Calculated properties

At the HSE06 level, strontium metaniobate (SrNb2O6) (space group Pbam, orthorhombic) shows a calculated band gap E_g of 4.12 eV. When SrNb2O6 (P21/c) is measured, the band gap is 4.18 eV (powder, UV-vis diffuse reflectance absorption edge). At the mBEEF level, Mo2V2C3 (space group C2/m, monoclinic) shows a calculated band gap E_g of 0.00 eV. According to vdW-DF-C09, the (001) surface of NbV2Ga2 (space group C2/m) (9.7 Å film) has a calculated band gap E_g of 0.00 eV. At the r²SCAN level, PtCoHf6 (space group Pm-3, cubic) shows a calculated band gap E_g of 0.00 eV. At the HSE06 level, the (100) surface of In5AgSb (space group I4mm, tetragonal) (6.6-Å-thick slab) shows a calculated band gap E_g of 0.00 eV. According to HSE06, the (010) surface of AlInSe2 (space group Cc, monoclinic) (13.0-Å-thick slab) has a calculated band gap E_g of 1.71 eV. At the HSE06 level, Au4Er (space group I4/m, tetragonal) shows a calculated band gap E_g of 0.00 eV. At the HSE06 level, the (001) surface of CrB-type YSi (space group Cmcm) (17.1 Å film) shows a calculated band gap E_g of 0.00 eV. When bulk YSi (Cmcm) is measured, the band gap is 0 eV (metallic, no gap). At the HISS+SOC level, the (010) surface of PtZr2Ge (space group P21/m, monoclinic) (7.8-Å-thick slab) shows a calculated band gap E_g of 0.00 eV. According to WC, the (11-20) surface of Al4CoRhRu2 (space group R3m, rhombohedral) (4.2-Å-thick slab) has a calculated band gap E_g of 0.00 eV. According to PBEsol, Ag2La2CaSrTe6 (space group Pm, monoclinic) has a calculated band gap E_g of 0.62 eV. At the SCAN+rVV10 level, the (10-10) surface of AlTaTi (space group P63/mmc, hexagonal) (3.9-Å-thick slab) shows a calculated band gap E_g of 0.00 eV. At the HSE06 level, Al6As5N (space group P31m) shows a calculated band gap E_g of 1.56 eV. According to r²SCAN, Cs2SnZn2Te4 (space group C2/m) has a calculated band gap E_g of 0.63 eV. At the PBEsol level, the (101) surface of LaRhAsF (space group P4/nmm) (10.9 Å film) shows a calculated band gap E_g of 0.00 eV. At the HSE06 level, the (10-10) surface of GaScN2 (space group R-3m, rhombohedral) (3.6-Å-thick slab) shows a calculated band gap E_g of 1.72 eV. At the HISS level, the (110) surface of Cd2Rb2SSe2 (space group C2/m, monoclinic) (12.2-Å-thick slab) shows a calculated band gap E_g of 2.88 eV. At the HSE06 level, the (11-20) surface of MgCd3S2Se2 (space group R3m) (8.4 Å film) shows a calculated band gap E_g of 2.66 eV. According to HSE06, the (110) surface of CdAg2GeSe2Te2 (space group Fmm2, orthorhombic) (15.3-Å-thick slab) has a calculated band gap E_g of 1.55 eV. According to r²SCAN, the (111) surface of ZrRb2Br6 (space group Fm-3m, cubic) (12.3-Å-thick slab) has a calculated band gap E_g of 3.20 eV. At the HISS+SOC level, the (010) surface of PdK2S2 (space group Cmc21, orthorhombic) (22.9-Å-thick slab) shows a calculated band gap E_g of 1.81 eV. According to HSE06, the (11-20) surface of PtCo2Te6 (space group P-31m, trigonal) (6.7-Å-thick slab) has a calculated band gap E_g of 0.00 eV. According to HSE06, the (100) surface of Sn2ZnY (space group P4/nmm, tetragonal) (6.5-Å-thick slab) has a calculated band gap E_g of 0.00 eV. At the PBEsol level, the (100) surface of HgCd2Te3 (space group Cmc21, orthorhombic) (13.8-Å-thick slab) shows a calculated band gap E_g of 0.99 eV.